| Formula | Symmetry | Theory | Result | lab value |
|---|---|---|---|---|
| cubic double perovskite Rb2KBiF6 | - | HSE06 hybrid DFT | optical permittivity ε_opt 2.06; min. optical phonon freq. (Γ point) -92 cm^-1; highest Γ-point phonon frequency including LO–TO splitting 474 cm^-1 | - |
| NaLi3I4 | Pmn21 | r2SCAN meta-GGA | optical permittivity ε_opt 2.92 | - |
| Ba2CaI3Br3 | P-62m | r2SCAN meta-GGA | optical permittivity ε_opt 4.05 | - |
| LiCoO2 | R3m | r²SCAN+U | optical permittivity ε_opt 5.20; lowest optic-mode frequency ω_opt,min 184 cm^-1; highest Γ-point phonon frequency including LO–TO splitting 710 cm^-1; in-phase vibration frequency of Li and its periodic replicas 311 cm^-1 | - |
| MgI3(SCN) | Pmn21 | r2SCAN meta-GGA | optical permittivity ε_opt 4.64 | - |
| KSrF3 | R3c | r2SCAN meta-GGA | optical permittivity ε_opt 1.95; min. optical phonon freq. (Γ point) 108 cm^-1; highest Γ-point phonon frequency including LO–TO splitting 401 cm^-1; mean infrared-active phonon frequency 165 cm^-1 | - |
| RbAgHgS2 | Cmme | r2SCAN meta-GGA | optical permittivity ε_opt 5.29 | - |
| rhombohedral KIO3 | R3m | r2SCAN meta-GGA | optical permittivity ε_opt 3.41; min. optical phonon freq. (Γ point) 86 cm^-1; highest Γ-point phonon frequency including LO–TO splitting 807 cm^-1 | - |
| Na3VO4 | P21 | r2SCAN meta-GGA | optical permittivity ε_opt 2.70; lowest optic-mode frequency ω_opt,min 79 cm^-1; highest Γ-point phonon frequency including LO–TO splitting 938 cm^-1; 1/ε∞ − 1/ε_0 0.224 | - |
| CaSiF6 | R3 | r2SCAN meta-GGA | optical permittivity ε_opt 1.94; min. optical phonon freq. (Γ point) 54 cm^-1; highest Γ-point phonon frequency including LO–TO splitting 841 cm^-1 | - |
| K3Be4(P3O10)(PO4)2 | P21212 | r2SCAN meta-GGA | optical permittivity ε_opt 2.23 | - |
| KBH4 | F-43m | r2SCAN meta-GGA | optical permittivity ε_opt 2.06; min. optical phonon freq. (Γ point) 198 cm^-1; highest Γ-point phonon frequency including LO–TO splitting 2397 cm^-1 | - |
| Na2TiO2S | C2/c | HSE06 hybrid DFT | optical permittivity ε_opt 3.41; min. optical phonon freq. (Γ point) 65 cm^-1; highest Γ-point phonon frequency including LO–TO splitting 750 cm^-1 | - |
| Cd(SeCN)2 | P21/c | r2SCAN meta-GGA | optical permittivity ε_opt 3.85; min. optical phonon freq. (Γ point) 26 cm^-1; highest Γ-point phonon frequency including LO–TO splitting 2194 cm^-1 | - |
| β-SrCN2 | R-3m | r2SCAN meta-GGA | optical permittivity ε_opt 3.02; min. optical phonon freq. (Γ point) 205 cm^-1; highest Γ-point phonon frequency including LO–TO splitting 2188 cm^-1 | - |
| CaZn2As2 | P-3m1 | HSE06 hybrid DFT | optical permittivity ε_opt 10.22; min. optical phonon freq. (Γ point) 74 cm^-1; highest Γ-point phonon frequency including LO–TO splitting 248 cm^-1 | - |
| Li2CdSiO4 | Pmn21 | r2SCAN meta-GGA | optical permittivity ε_opt 3.05; min. optical phonon freq. (Γ point) 79 cm^-1; highest Γ-point phonon frequency including LO–TO splitting 988 cm^-1; mean infrared-active phonon frequency 253 cm^-1 | - |
| Ca3Sc2Ti3O12 | R3 | r2SCAN meta-GGA | optical permittivity ε_opt 4.53; min. optical phonon freq. (Γ point) 135 cm^-1; highest Γ-point phonon frequency including LO–TO splitting 752 cm^-1 | - |
| ThTe2 | Fm-3m | HSE06 hybrid DFT | optical permittivity ε_opt 10.19; min. optical phonon freq. (Γ point) 109 cm^-1; highest Γ-point phonon frequency including LO–TO splitting 154 cm^-1 | - |
| Na3VS4 | I-43m | r2SCAN meta-GGA | optical permittivity ε_opt 5.36; lowest optic-mode frequency ω_opt,min 74 cm^-1; highest Γ-point phonon frequency including LO–TO splitting 494 cm^-1; in-phase vibration frequency of Na and its periodic replicas 142 cm^-1 | - |
| TlInS2-II | R-3m | r2SCAN meta-GGA | optical permittivity ε_opt 8.88 | TlInS2 (C2/c): electronic permittivity 6.55 (in the basal plane, 300 K, Wemple-DiDomenico fit to the visible and near-infrared index) |
| CaTiSiO5 | C2/c | r2SCAN meta-GGA | optical permittivity ε_opt 4.11; min. optical phonon freq. (Γ point) 81 cm^-1; highest Γ-point phonon frequency including LO–TO splitting 1009 cm^-1; mean infrared-active phonon frequency 91 cm^-1 | - |
| LiSr(CO3)F | P-6 | r2SCAN meta-GGA | optical permittivity ε_opt 2.51; min. optical phonon freq. (Γ point) 114 cm^-1; highest Γ-point phonon frequency including LO–TO splitting 1567 cm^-1; mean infrared-active phonon frequency 136 cm^-1 | - |
| HgCdS2 | C2/c | r2SCAN meta-GGA | optical permittivity ε_opt 6.89 | - |